DFT results

1. NdZnAsO in P4/nmm: HSE06 hybrid DFT (remark: 4f levels left out) calculated band gap 1.60 eV; vs lab value: band gap 1.9 eV (optical)
2. La2TiO5 in Pnma: DD-RSH-CAM with spin-orbit coupling calculated band gap 6.76 eV
3. beta-germanium nitride in P6<sub>3</sub>/m, no. 176: HSE06 hybrid DFT calculated band gap 3.70 eV
4. orthorhombic ErBiCl<sub>6</sub> in Amm2, no. 38: HSE06 hybrid DFT (remark: 4f levels left out) calculated band gap 4.08 eV
5. cubic AcMnO<sub>3</sub> in Pm-3m, no. 221: r2SCAN+rVV10 calculated band gap 0.00 eV
6. orthorhombic SrTa<sub>2</sub>O<sub>4</sub> in Pbcm, no. 57: HSE06 hybrid DFT calculated band gap 1.78 eV
7. monoclinic PrMoO<sub>4</sub> in C2/c, no. 15: HSE06 hybrid DFT (remark: 4f levels left out) calculated band gap 1.36 eV
8. tetragonal ordered Sn<sub>0.5</sub>Si<sub>0.5</sub>Se<sub>2</sub> in I-4, no. 82: HSE06 hybrid DFT calculated band gap 2.58 eV
9. triclinic Ca<sub>3</sub>Ga<sub>3</sub>N<sub>5</sub> in P-1, no. 2: HSE06 hybrid DFT calculated band gap 2.97 eV
10. monoclinic SrWN<sub>3</sub> in C2/c, no. 15: HSE06 hybrid DFT calculated band gap 2.33 eV
11. MnWO4 in P2/c: HSE06 hybrid DFT calculated band gap 3.53 eV
12. cubic ordered Mg<sub>0.75</sub>Cd<sub>0.25</sub>Se in P-43m, no. 215: DD-r2SCANH with spin-orbit coupling calculated band gap 3.70 eV
13. hexagonal WN<sub>2</sub> (tungsten dinitride) in P6<sub>4</sub>22, no. 181: HSE06 hybrid DFT calculated band gap 1.61 eV
14. monoclinic In<sub>7</sub>SbSi<sub>8</sub>O<sub>28</sub> in C2, no. 5: r2SCANh calculated band gap 3.35 eV
15. orthorhombic Tl<sub>2</sub>SnO<sub>3</sub> in Pnma, no. 62: DD-RSH-CAM with spin-orbit coupling calculated band gap 1.90 eV
16. monoclinic Pb<sub>3</sub>(PO<sub>4</sub>)<sub>2</sub> (lead phosphate) in C2/c, no. 15: HSE06 hybrid DFT calculated band gap 4.64 eV